2H-Si0.5Ge0.5 by DFT (LDA) → theoretical E_gap 0.3 eV [measured: Si0.5Ge0.5 (alloy, amorphous): optical gap 1.43 eV (film, hydrogenated a-Si,Ge:H, about 50 at.% Ge, magnetron sputtered, Tauc plot)]
Ga3AlN4 (space group P-43m) by GW (G₀W₀@PBEsol) → theoretical E_gap 3.7 eV [measured: Ga3AlN4 (alloy, P63mc): band gap 3.95 eV (film, 106 nm, 300 K, spectroscopic ellipsometry)]
Mn2PCl (space group P3m1) by DFT (LDA) → theoretical E_gap 0.0 eV
PbSn2O3 (space group P2_1/m) by HSE06@PBE → theoretical E_gap 0.7 eV
Sr3AlAs3 (space group Cmce), -4.5% uniaxial strain along [100], other dimensions held by HSE06@PBE → theoretical E_gap 1.6 eV
ordered Ge0.5Si2Sn0.5C2 (space group Imm2), -3% biaxial strain in the (001) plane by DFT-PBEsol → theoretical E_gap 0.0 eV
ordered W0.5Mo0.5SSe (space group Pm), -1% biaxial strain in the (001) plane by HSE06@PBE → theoretical E_gap 1.2 eV [measured: W0.5Mo0.5SSe (alloy, P63/mmc): optical gap 1.74 eV (nanostructure, UV-Vis absorbance)]
Ta5NbC3 (space group Cm), -3% biaxial strain in the (100) plane by DFT-PBEsol → theoretical E_gap 0.0 eV
InGaO3 (space group Cm) by PBEsol+D3(BJ) → theoretical E_gap 0.9 eV [measured: InGaO3 (β-Ga2O3 type, C2/m): band gap 3.3 eV (approximate)]
ordered Sn0.3125Ge0.0625Si0.625 (space group P2) by DFT (LDA) → theoretical E_gap 0.0 eV
YAlSi2O7 (space group C2) by HSEsol → theoretical E_gap 6.6 eV
Ag3SBr (space group R32) by DFT (LDA) (remark: doubtful: the gap is so narrow that the bands may be crossed or inverted) → theoretical E_gap 0.1 eV [measured: Ag3SBr (cubic anti-perovskite, Pm-3m): band gap 0.97 eV (film, photothermal deflection spectroscopy)]
Br2Cl3F3 (space group Cm), -3.6% uniaxial strain along [010] by PBE0 → theoretical E_gap 3.6 eV
ordered Sn0.2Si0.3Ge0.5 (space group R3m), +0.75% uniaxial strain along [0001] by DFT-PBEsol → theoretical E_gap 0.0 eV
ordered Sn0.2Si0.8C (space group R3m) by DFT (r2SCAN) → theoretical E_gap 1.4 eV
ordered Co2Si0.75Ge0.25 (space group Pm), no spin by DFT-PBE → theoretical E_gap 0.0 eV
FeCoNi (space group I4mm), at 12 GPa by DFT-PBEsol → theoretical E_gap 0.0 eV
Cu3Al2 (space group C2/m) by DFT-PBEsol → theoretical E_gap 0.0 eV [measured: Cu3Al2 (δ): band gap 0 eV (metallic, no gap)]
CuH2 (space group P4_2/mnm) by DFT (LDA) → theoretical E_gap 0.0 eV
Ta3V3Sb2 (space group Pmm2) by DFT-PBE → theoretical E_gap 0.0 eV
HfTiO4 (space group I-4m2), +0.8% biaxial strain in the (001) plane by HSEsol → theoretical E_gap 3.7 eV [measured: HfTiO4 (orthorhombic, Pbcn): optical gap 3.42 eV (film, annealed, indirect allowed transition, XPS Hf:Ti 0.38:0.62, optical absorption)]
BaSrZr2O6 (space group Amm2), started as Amm2 by HSE06@PBE → theoretical E_gap 5.1 eV
Sc2Pt3Si2 (space group Pbam), +1.5% biaxial strain in the (010) plane by PW91 → theoretical E_gap 0.0 eV
CdInGaO4 (space group R3m) by DFT-PBE → theoretical E_gap 0.8 eV